Computed values

* tetragonal GaRhNa (space group P4/nmm): DFT (PBEsol) elastic constant C33 40.98 GPa, elastic constant C44 4.26 GPa, Poisson's ratio (Hill average) 0.301
* Sc2RhZn (space group P4/mmm): DFT (PBEsol) elastic constant C33 137.7 GPa, elastic constant C44 59.02 GPa, Drude plasma energy (along c) 4.968 eV, resistivity times mean free path, ρλ (mean over directions) 10.68 10⁻¹⁶ Ω m², resistivity times mean free path, ρλ (in the basal plane) 10.43 10⁻¹⁶ Ω m², resistivity times mean free path, ρλ (along c) 11.22 10⁻¹⁶ Ω m²
* alpha-quartz germanium dioxide (space group P3221): DFT (PBEsol) elastic constant C33 103.2 GPa, elastic constant C44 31.72 GPa, Poisson's ratio (Hill average) 0.231, longitudinal speed of sound in a polycrystal 4.115 km/s, transverse speed of sound in a polycrystal 2.435 km/s, elastic Debye temperature 336.3 K; vs observed: C33 118.8 GPa (single crystal, Brillouin scattering), C44 38.6 GPa (single crystal, Brillouin scattering), longitudinal speed of sound 4.1 km/s (α-quartz, polycrystal), transverse speed of sound 2.55 km/s (α-quartz, polycrystal); GeO2 (amorphous): Poisson's ratio 0.214 (glass); GeO2 (rutile, P42/mnm): Debye temperature 773.3 K (293 K, from elastic constants, Hill average of single-crystal elastic constants, ultrasonic pulse)
* otavite (cadmium carbonate) (space group R-3c), at 6 GPa: r2SCAN meta-GGA elastic constant C33 124.6 GPa, elastic constant C44 44.80 GPa, Poisson's ratio (Hill average) 0.368, longitudinal speed of sound in a polycrystal 5.976 km/s, transverse speed of sound in a polycrystal 2.730 km/s, elastic Debye temperature 412.2 K
* tetragonal AlPdBaSi2 (space group I4mm): HSE06 hybrid DFT elastic constant C33 127.2 GPa, elastic constant C44 53.37 GPa, Poisson's ratio (Hill average) 0.247, longitudinal speed of sound in a polycrystal 5.117 km/s, transverse speed of sound in a polycrystal 2.964 km/s, elastic Debye temperature 357.4 K
* tetragonal Al2Cu5Au (space group I4/mmm): DFT (PBEsol) elastic constant C33 182.9 GPa, elastic constant C44 78.61 GPa, Poisson's ratio (Hill average) 0.357, longitudinal speed of sound in a polycrystal 4.880 km/s, transverse speed of sound in a polycrystal 2.304 km/s, elastic Debye temperature 329.8 K
* hexagonal ZrTe (zirconium monotelluride) (space group P-6m2): DFT (PBEsol) elastic constant C33 206.0 GPa, elastic constant C44 114.5 GPa, Poisson's ratio (Hill average) 0.251, longitudinal speed of sound in a polycrystal 4.930 km/s, transverse speed of sound in a polycrystal 2.842 km/s, elastic Debye temperature 328.8 K
* rhombohedral CdMgC2N4 (space group R-3m), 1 + 1 superlattice: DFT (PBEsol) elastic constant C33 319.0 GPa, elastic constant C44 7.71 GPa, Poisson's ratio (Hill average) 0.386
* SbB3N4 (space group P-4m2): GFN1-xTB (tight binding) elastic constant C33 407.0 GPa, elastic constant C44 32.81 GPa, Poisson's ratio (Hill average) 0.351
* tetragonal CoAg5 (space group P4/mmm): DFT (PBEsol) elastic constant C33 153.7 GPa, elastic constant C44 60.35 GPa, highest zone-centre vibration of the computed cell 213.3 cm⁻¹, largest spin moment on one atom 1.760 μB, Poisson's ratio (Hill average) 0.359, longitudinal speed of sound in a polycrystal 4.172 km/s
* Mg2Si (space group P4/nmm): DFT (PBEsol) elastic constant C33 139.3 GPa, elastic constant C44 33.50 GPa, Poisson's ratio (Hill average) 0.257, longitudinal speed of sound in a polycrystal 6.808 km/s, transverse speed of sound in a polycrystal 3.893 km/s, elastic Debye temperature 476.7 K; vs observed: Mg2Si (Fm-3m): Poisson's ratio 0.18, Debye temperature 578 K (from elastic constants, from measured elastic constants)
* tetragonal Al3CuBa (space group I4mm): DFT (PBEsol) elastic constant C33 86.38 GPa, elastic constant C44 51.17 GPa, Drude plasma energy (mean over directions) 4.909 eV, Drude plasma energy (in the basal plane) 5.193 eV, Drude plasma energy (along c) 4.287 eV, resistivity times mean free path, ρλ (mean over directions) 13.16 10⁻¹⁶ Ω m²
* rhombohedral AuBa2O2I (space group R-3m): DFT (PBEsol) elastic constant C33 64.52 GPa, elastic constant C44 12.12 GPa, Poisson's ratio (Hill average) 0.355, longitudinal speed of sound in a polycrystal 3.121 km/s, transverse speed of sound in a polycrystal 1.478 km/s, elastic Debye temperature 163.4 K
* tetragonal Nb3TiC2N2 (space group I4/mmm): DFT (PBEsol) elastic constant C33 693.0 GPa, elastic constant C44 157.0 GPa, Poisson's ratio (Hill average) 0.242, longitudinal speed of sound in a polycrystal 8.822 km/s, transverse speed of sound in a polycrystal 5.144 km/s, elastic Debye temperature 776.0 K
* tetragonal AlCu2Y3 (space group P4/mmm): DFT (PBEsol) elastic constant C33 107.3 GPa, elastic constant C44 42.40 GPa, Drude plasma energy (mean over directions) 3.257 eV, Drude plasma energy (in the basal plane) 3.463 eV, Drude plasma energy (along c) 2.800 eV, resistivity times mean free path, ρλ (mean over directions) 19.44 10⁻¹⁶ Ω m²
* rhombohedral SrLi2Na2P2 (space group R-3m): HSE06 hybrid DFT elastic constant C33 61.70 GPa, elastic constant C44 27.89 GPa, Poisson's ratio (Hill average) 0.182, longitudinal speed of sound in a polycrystal 5.731 km/s, transverse speed of sound in a polycrystal 3.572 km/s, elastic Debye temperature 426.3 K
* tetragonal AlCu3S4 (space group I-42m): DFT (PBEsol) elastic constant C33 119.5 GPa, elastic constant C44 35.94 GPa, Poisson's ratio (Hill average) 0.383, longitudinal speed of sound in a polycrystal 5.509 km/s, transverse speed of sound in a polycrystal 2.397 km/s, elastic Debye temperature 310.3 K
* trigonal TlSrKCl6 (space group P312): DFT (PBEsol) elastic constant C33 11.48 GPa, elastic constant C44 5.64 GPa, Poisson's ratio (Hill average) 0.332, longitudinal speed of sound in a polycrystal 2.514 km/s, transverse speed of sound in a polycrystal 1.259 km/s, elastic Debye temperature 131.8 K
* tetragonal Zn2PdNiAs2 (space group P-4m2): DFT (PBEsol) elastic constant C33 155.5 GPa, elastic constant C44 30.27 GPa, Poisson's ratio (Hill average) 0.397, longitudinal speed of sound in a polycrystal 4.516 km/s, transverse speed of sound in a polycrystal 1.866 km/s, elastic Debye temperature 250.3 K
* trigonal TaSi2C3 (space group P3m1): r2SCAN meta-GGA elastic constant C33 451.4 GPa, elastic constant C44 69.17 GPa, Poisson's ratio (Hill average) 0.272, longitudinal speed of sound in a polycrystal 7.567 km/s, transverse speed of sound in a polycrystal 4.237 km/s, elastic Debye temperature 619.5 K
* trigonal RhCdTlF6 (space group P312): DFT (PBEsol) elastic constant C33 31.56 GPa, elastic constant C44 12.28 GPa, Poisson's ratio (Hill average) 0.355, longitudinal speed of sound in a polycrystal 2.959 km/s, transverse speed of sound in a polycrystal 1.404 km/s, elastic Debye temperature 179.8 K
* YScZn2Ga2 (space group P-3m1): DFT (PBEsol) elastic constant C33 118.8 GPa, elastic constant C44 69.07 GPa, Drude plasma energy (mean over directions) 3.982 eV, Drude plasma energy (in the basal plane) 4.548 eV, Drude plasma energy (along c) 2.491 eV, resistivity times mean free path, ρλ (mean over directions) 14.97 10⁻¹⁶ Ω m²
* ZrTi4C5 (space group I4/m): DFT (PBEsol) elastic constant C33 523.3 GPa, elastic constant C44 163.2 GPa, Poisson's ratio (Hill average) 0.218, longitudinal speed of sound in a polycrystal 9.550 km/s, transverse speed of sound in a polycrystal 5.735 km/s, elastic Debye temperature 862.4 K
* tetragonal NiHf4Si (space group I422): DFT (PBEsol) elastic constant C33 148.3 GPa, elastic constant C44 59.07 GPa, Drude plasma energy (mean over directions) 3.050 eV, Drude plasma energy (in the basal plane) 2.844 eV, Drude plasma energy (along c) 3.426 eV, resistivity times mean free path, ρλ (mean over directions) 14.59 10⁻¹⁶ Ω m²
* tetragonal La5Te (space group P4/mmm): DFT (PBEsol) elastic constant C33 40.09 GPa, elastic constant C44 26.09 GPa, Drude plasma energy (mean over directions) 3.343 eV, Drude plasma energy (in the basal plane) 3.300 eV, Drude plasma energy (along c) 3.427 eV, resistivity times mean free path, ρλ (mean over directions) 13.95 10⁻¹⁶ Ω m²
* MgSnP2 (space group I-42d): r2SCAN meta-GGA elastic constant C33 86.36 GPa, elastic constant C44 41.99 GPa, Poisson's ratio (Hill average) 0.297, longitudinal speed of sound in a polycrystal 5.500 km/s, transverse speed of sound in a polycrystal 2.958 km/s, elastic Debye temperature 336.5 K
* tetragonal Na2TeO4 (sodium tellurate) (space group I-42m): DFT (PBEsol) elastic constant C33 20.68 GPa, elastic constant C44 5.88 GPa, Poisson's ratio (Hill average) 0.384, longitudinal speed of sound in a polycrystal 3.227 km/s, transverse speed of sound in a polycrystal 1.401 km/s, elastic Debye temperature 175.5 K
* moncheite (platinum ditelluride): r2SCAN meta-GGA elastic constant C33 23.58 GPa, elastic constant C44 20.86 GPa, Poisson's ratio (Hill average) 0.232, longitudinal speed of sound in a polycrystal 2.815 km/s, transverse speed of sound in a polycrystal 1.663 km/s, elastic Debye temperature 185.3 K
* rhombohedral AlZn3Li2 (space group R-3m): DFT (PBEsol) elastic constant C33 140.1 GPa, elastic constant C44 41.00 GPa, Drude plasma energy (mean over directions) 5.780 eV, Drude plasma energy (in the basal plane) 5.757 eV, Drude plasma energy (along c) 5.827 eV, resistivity times mean free path, ρλ (mean over directions) 13.55 10⁻¹⁶ Ω m²
* rhombohedral Sn2VS6 (space group R-3): rVV10 elastic constant C33 35.75 GPa, elastic constant C44 10.49 GPa, Poisson's ratio (Hill average) 0.285
* rhombohedral In2B2P3Sb (space group R3m): DFT (PBEsol) elastic constant C33 210.8 GPa, elastic constant C44 36.21 GPa, Poisson's ratio (Hill average) 0.278, Vickers hardness (empirical estimate) 6.503 GPa, longitudinal speed of sound in a polycrystal 5.355 km/s, transverse speed of sound in a polycrystal 2.968 km/s
* tetragonal Mo4W2TaAg (space group P4/mmm): DFT (PBEsol) elastic constant C33 351.9 GPa, elastic constant C44 97.01 GPa, Poisson's ratio (Hill average) 0.336, longitudinal speed of sound in a polycrystal 5.316 km/s, transverse speed of sound in a polycrystal 2.640 km/s, elastic Debye temperature 351.1 K